Simulation summary

ordered ZnGeP₀.₅As₁.₅ in No. 1, C2 order
functional: DFT-r2SCAN
volume: 21.8 Å³ per atom

ordered Mg₀.₂₅Hg₀.₇₅S in No. 160, +1.6% biaxial strain in the (0001) plane
functional: BLYP+D3(BJ)
volume: 26.1 Å³ per atom

CuSn₂As₃ in No. 9
functional: SOGGA11
volume: 25.5 Å³ per atom

HfMo₅ in No. 65
functional: DFT-r2SCAN
volume: 16.3 Å³ per atom

LiScRhPt in No. 216
functional: DFT-PBEsol
volume: 14.6 Å³ per atom

YbPd₂ in No. 227
functional: TPSS
volume: 18.1 Å³ per atom

MgZn₂F₆ in No. 162
functional: DFT (LDA)
volume: 10.5 Å³ per atom

ReTe₂Cl₁₂ in No. 2, +2.4% uniaxial strain along [001]
functional: rev-vdW-DF2
volume: 27.1 Å³ per atom
measured: unstrained ReTe2Cl12 (R-3): volume 28.20 Å³/atom (diffraction)

In₂PbCl₂Br₂ in No. 12, +1.2% biaxial strain in the (001) plane
functional: rVV10
volume: 33.5 Å³ per atom

2H-NbS₂, -1% uniaxial strain along [11-20]
functional: optB88-vdW
volume: 19.3 Å³ per atom

PtFe₆Ni₇ in No. 123, at 1.5 GPa
functional: EAM (force field)
volume: 11.3 Å³ per atom

CdGa₄Sb₄Se in No. 160
functional: DFT-HSE06
volume: 28.9 Å³ per atom

B₅P₂Bi₂Sb in No. 160, -3.6% biaxial strain in the (11-20) plane
functional: r2SCAN+D3(BJ)
volume: 15.3 Å³ per atom

Pb₄PtS₂Se₃ in No. 160
functional: DFT-r2SCAN
volume: 25.6 Å³ per atom

Fe₂Ru₉Cu in No. 123, +0.75% biaxial strain in the (001) plane
functional: DFT-r2SCAN
remark: doubtful
volume: 13.4 Å³ per atom

Pb3SnSe3Te in Amm2
functional: GFN1-xTB (tight binding)
volume: 25.9 Å³ per atom